DFT (PBEsol) gives ordered Hf0.75Ti0.25N (Pm-3m) an average volume per atom of 11.0 Å³/atom.

r2SCAN meta-GGA predicts that Si2CSn (Fmm2) (+2% uniaxial strain along [001]) has an average volume per atom of 18.9 Å³/atom.

DFT (PBEsol) predicts that A15 trimolybdenum silicide (Pm-3n) has an average volume per atom of 14.4 Å³/atom. As measured, it has a volume of 14.64 Å³/atom (diffraction).

GFN1-xTB (tight binding) predicts that GeC (R-3m) (-2.4% biaxial strain in the (0001) plane) has an average volume per atom of 12.4 Å³/atom.

DFT (PBE) gives AlB2-type vanadium diboride an average volume per atom of 7.9 Å³/atom. As measured, VB2 (P6/mmm) has a volume of 7.93 Å³/atom (295 K, diffraction).

DFT (PBEsol) gives ordered Zr0.5Ti0.5N (R-3m) an average volume per atom of 10.6 Å³/atom.

DFT (PBEsol) predicts that TaRhCo2 (P4/mmm) has an average volume per atom of 12.5 Å³/atom.

DFT (PBE) predicts that ordered Sr0.5Ca0.5 (P4/mmm) has an average volume per atom of 48.3 Å³/atom.

r2SCAN meta-GGA predicts that B2 TiRu has an average volume per atom of 14.4 Å³/atom. As measured, it has a volume of 14.47 Å³/atom (diffraction).

SevenNet-l3i5 (machine-learned potential) gives In2AlNP2 (Imm2) an average volume per atom of 20.0 Å³/atom.

PET-MAD-S 1.6 (machine-learned potential) gives rocksalt sodium bromide (Fm-3m) an average volume per atom of 26.3 Å³/atom. Measurements on it find a volume of 26.65 Å³/atom (305 K, diffraction).

MACE-MPA-0 (machine-learned potential) gives CuAl4 (I4/m) an average volume per atom of 15.4 Å³/atom.

rSCAN gives BaPbW2O8 (I-4) an average volume per atom of 15.7 Å³/atom.

r2SCAN meta-GGA predicts that fluorite-type lanthanum dihydride (Fm-3m) has an average volume per atom of 15.2 Å³/atom. Experiment gives LaH2 (Fm-3m) a volume of 15.00 Å³/atom (diffraction).

r2SCAN meta-GGA predicts that NiCuAl (P3m1) has an average volume per atom of 12.1 Å³/atom.

bond-order (force field) gives sphalerite-type cadmium selenide (-1% biaxial strain parallel to (001)) an average volume per atom of 27.4 Å³/atom. Measurements on unstrained CdSe (P63mc) find a volume of 28.05 Å³/atom (diffraction).

PET-OMat-S+D3(BJ) (machine-learned potential) gives K2Te (potassium telluride) (Fm-3m) (uniaxial strain ε = -1% along [001]) an average volume per atom of 43.8 Å³/atom. Experiment gives unstrained K2Te (Fm-3m) a volume of 45.15 Å³/atom (diffraction).

PW91 predicts that alpha-magnesium hydride (P4_2/mnm) (under 5 GPa pressure) has an average volume per atom of 9.3 Å³/atom. As measured, MgH2 (P42/mnm) at ambient pressure has a volume of 10.27 Å³/atom (diffraction).

DFT (PBE) gives NaCl-type zinc selenide an average volume per atom of 19.4 Å³/atom. As measured, ZnSe (F-43m) has a volume of 22.55 Å³/atom (diffraction).

r2SCAN meta-GGA gives TiMo2B6 (R-3m) an average volume per atom of 8.7 Å³/atom.

DFT (PBEsol) gives LaS (lanthanum monosulfide) (P6_3/mmc) an average volume per atom of 25.1 Å³/atom. In experiments on LaS (Fm-3m), the volume is 24.24 Å³/atom (diffraction).

DFT (PBEsol) predicts that WMoC (R3m) has an average volume per atom of 12.2 Å³/atom.

r2SCAN+SOC predicts that A15 Ta3Au has an average volume per atom of 17.6 Å³/atom. As measured, it has a volume of 17.78 Å³/atom (diffraction).

DFT (PBE) predicts that B1 rubidium fluoride has an average volume per atom of 23.7 Å³/atom. Experimentally, it has a volume of 22.43 Å³/atom (diffraction).